Simulation summary

When tetragonal Ti2CS2 [I4/mmm] (+0.5% biaxial strain parallel to (001)) is calculated with LDA (VWN) (remark: doubtful), the density of states within about 0.2 eV of the Fermi energy is 0.292 states/eV per atom.
We ran DFT-LDA on InAlN2 [Pmc21] and found that its atomic volume is 12.5 Å3/atom.
When monoclinic Pb2MoO5 [C2/m] is calculated with DFT (r2SCAN), the lowest optical phonon frequency at Γ (imaginary shown as negative) is 35.05 cm-1, the average high-frequency dielectric constant is 4.387 and the directionally averaged long-wavelength refractive index is 2.095. Experimentally, it has a refractive index of 2.18 (single crystal, at 633 nm).
We ran DFT (PBE) on cubic TaRu2 [Fd-3m] and found that its density of states within about 0.2 eV of the Fermi energy is 1.241 states/eV per atom.
We ran DFT (PBEsol) on orthorhombic CdCO3 [Pnma] (same cell size and shape as SrCO3) and found that its calculated energy gap is 2.28 eV.
When triclinic SnSiGeO6 [P1] ((001) biaxial strain, ε∥ = -4.5%, ε⊥ = 0) is calculated with DFT (PBE) (remark: doubtful), the hole eff. mass (directional harmonic avg.) is 4.866 m₀.
We ran DFT-LDA on Ga2AlPAs2 [I-4m2] and found that its CBM effective mass is 0.06 m₀.
We ran HSE06@PBE on Ga5P2AsSb2 [Cm] and found that its calculated smallest direct gap is 1.094 eV.
When tetragonal MnF2 [P42/mnm] (same cell size and shape as CuF2) is calculated with DFT (PBEsol), the net magnetization is 1.67 μB/atom.
When monoclinic ordered Sn0.25Ge0.75O2 [P2] is calculated with DFT (PBEsol) (remark: doubtful), the hole eff. mass (directional harmonic avg.) is 2.115 m₀.
We ran DFT (PBE) on PbZn6S7 [R3m] and found that its mass density is 4.464 g/cm³, its average nearest-neighbor distance is 2.391 Å, its lattice constant a is 3.888 Å, its c is 70.23 Å and its mean bond length between the Zn site and its 4 nearest neighbours is 2.370 Å.
When monoclinic BaAl2ZrO6 [P21/m] (external pressure of 3 GPa) is calculated with rigid-ion Morse (force field), the atomic volume is 12.9 Å3/atom.
We ran r2SCAN+rVV10 on Ge4SSe3 [Pm] and found that its calculated smallest direct gap is 1.176 eV.
We ran PET-MAD-S 1.6 (machine-learned potential) on rhombohedral ZnSnN2 [R3m] (remark: without LO-TO splitting) and found that its highest-frequency Γ mode without LO–TO splitting is 658 cm-1.
When tetragonal TlInClBr [P4mm] (-1% uniaxial deformation along [001]) is calculated with DFT-LDA, the calculated smallest direct gap is 0.977 eV.
We ran optB88-vdW on rhombohedral ordered AsSbS1.5Se1.5 [R3m] (external pressure of 1 GPa) and found that its hole eff. mass (directional harmonic avg.) is 0.564 m₀.
We ran DFT (PBE) on GdGa3B4O12 [R32] and found that its mass density is 4.984 g/cm³, its average nearest-neighbor distance is 1.520 Å, its lattice constant a is 9.572 Å, its c is 7.579 Å and its mean bond length between the Gd site and its 6 nearest neighbours is 2.373 Å.
When YGaN2 [P3m1] (-2.4% biaxial strain in the (0001) plane) is calculated with hybrid DFT (HSE06), the calculated energy gap is 2.23 eV.
We ran DFT (PBEsol) on orthorhombic ordered HfSn0.5Si0.5O4 [Imm2] (remark: doubtful: it includes the strain energy of another functional's geometry) and found that its configurational energy (Cmm2 ordering taken as zero) is -10.99 meV per atom.
We ran DFT (PBEsol) on LaY2LuO6 [Pm] (+2.25% shear strain between [001] and [010]) and found that its strain energy is 1.121 meV per atom and its tangential stress is 1.163 GPa.
When a two-dimensional crystal of GeSe (biaxially strained in plane by -0.8%) is calculated with HSE06@PBE, the IP is 4.24 eV.
When trigonal ordered Ga0.5In0.25Al0.25Sb [P3m1] is calculated with PBE+D3, the lowest optical phonon frequency at Γ (imaginary shown as negative) is 29.02 cm-1.
When MnP-type NiSi [Pnma] (-1.5% biaxial strain parallel to (001)) is calculated with LAK, the calculated energy gap is 0.00 eV. In the lab, unstrained NiSi (Pnma) shows a band gap of 0 eV (a metal, no gap).
We ran PW91 on rutile PdO2 (external pressure of 4 GPa) and found that its atomic volume is 10.9 Å3/atom.
We ran DFT (PBE) on skutterudite CoP3 (+1.5% biaxial strain parallel to (111)) and found that its strain energy is 6.082 meV per atom and its avg. in-plane stress (+ = tension) is 4.569 GPa.
We ran DFT (PBEsol) on orthorhombic Ti3MoAl8 [Imm2] and found that its density of states within about 0.4 eV of the Fermi energy is 0.564 states/eV per atom.
When Cs3YBr6 [Fm-3m] (at 1.5 GPa) is calculated with DFT-LDA, the atomic volume is 39.3 Å3/atom.
When FeMnB2 [I-4m2] is calculated with DFT (PBEsol), the density of states within about 0.2 eV of the Fermi energy is 0.717 states/eV per atom, the spin polarisation in the vicinity of the Fermi level is -7.55 % and the maximum spin magnetic moment on a single atom is 1.595 μB.
When tetragonal ordered Ta0.5Nb0.5Te4 [P422] is calculated with PET-MAD-S 1.6 (machine-learned potential) (remark: without LO-TO splitting), the highest-frequency Γ mode without LO–TO splitting is 201 cm-1.
We ran MACE-MPA-0 (machine-learned potential) on trigonal RuRh2Ni [P3m1] and found that its K0 is 260 GPa.
We ran DFT (PBEsol) on a two-dimensional crystal of CdH2O2 (remark: without LO-TO splitting) and found that its highest-frequency Γ mode without LO–TO splitting is 3773 cm-1.
When In2MoO6 [P42/mnm] is calculated with DFT (r2SCAN), the lowest optical phonon frequency at Γ (imaginary shown as negative) is 62.75 cm-1.